First-principles data

formula & space group & case & functional & remark & result & experiment \\
\hline
Sc4AlN5 & R-3m & - & PBE & - & density 4.209 g/cm³; mean distance to the nearest neighbour 2.209 Å; lattice constant a 3.142 Å; lattice constant c 38.32 Å; mean distance from the Al site to its 6 nearest neighbours 2.138 Å & - \\
Al$_{2}$YLaO$_{6}$ & No. 121 & under uniaxial strain of +1% in the [001] direction & HSE06@PBE & - & calculated band gap 5.38 eV & - \\
NbP & No. 109 & - & PET-OMAD-S+D3(BJ) (machine-learned potential) & without LO-TO splitting & top optical phonon 402 cm-1 & highest zone-centre phonon 391 cm⁻¹ (single crystal, Raman at room temperature) \\
FeCo & No. 74 & - & PBE & doubtful: it includes the strain energy of another functional's geometry & energy of formation -0.05 eV/atom & - \\
Li2NiMn3O8 & R-3m & -0.5% biaxial strain in the (0001) plane & LDA+U & not the ground state & net moment 0.79 μB/atom & unstrained LiNi0.5Mn1.5O4 (alloy, spinel): saturation moment per atom 0.469 μB (4.2 K) \\
Ba$_{2}$AsNbO$_{6}$ & No. 123 & - & PBEsol & doubtful: it includes the strain energy of another functional's geometry & energy of formation -2.48 eV/atom & - \\
ZrHfC$_{2}$ & No. 123 & - & PET-MAD-S 1.6 (machine-learned potential) & without LO-TO splitting & top optical phonon 528 cm-1 & - \\
NiPdCoFe & No. 47 & ε$_{biax}$ = +1.5% in the (100) plane & PBE & - & density of states within about 0.2 eV of the Fermi level 0.680 states/eV per atom; spin polarisation near the Fermi level -54.07 %; largest spin moment on one atom 2.852 μB & - \\
β-TiPt & - & - & PET-OMat-S (machine-learned potential) & - & volume 16.0 Å³/atom & volume 16.26 Å³/atom (diffraction) \\
Zn6S5Te & P3m1 & - & PBE & - & lattice constant a 3.931 Å; lattice constant c 19.36 Å; density 4.359 g/cm³; mean distance to the nearest neighbour 2.379 Å & - \\
InSc2AlO6 & R3 & - & LDA & - & lattice constant a 5.162 Å; lattice constant c 13.84 Å; density 5.111 g/cm³; mean distance to the nearest neighbour 1.956 Å; shortest distance from Sc to its first shell of neighbours 2.015 Å; longest distance from Sc to its first shell of neighbours 2.171 Å & - \\
TiZrHf$_{2}$O$_{8}$ & No. 21 & - & PBEsol & doubtful & hole mass (harmonic mean over directions) 2.275 m_e & - \\
SnSi$_{5}$ & No. 156 & - & PET-OMat-S (machine-learned potential) & without LO-TO splitting & top optical phonon 478 cm-1 & - \\
Y6TeO12 & R-3 & - & PBE & - & energy of formation -3.09 eV/atom & - \\
Ti$_{4}$HfSe$_{10}$ & No. 164 & (0001) in-plane biaxial strain of +1.5%, no out-of-plane cell relaxation & PBE+D3(BJ) & - & density of states within about 0.4 eV of the Fermi level 0.294 states/eV per atom; energy relative to the unstrained cell 3.834 meV/atom; mean in-plane stress, positive in tension 2.035 GPa & - \\
LiPd$_{3}$ & No. 221 & - & PBE & without LO-TO splitting & top optical phonon 340 cm-1 & - \\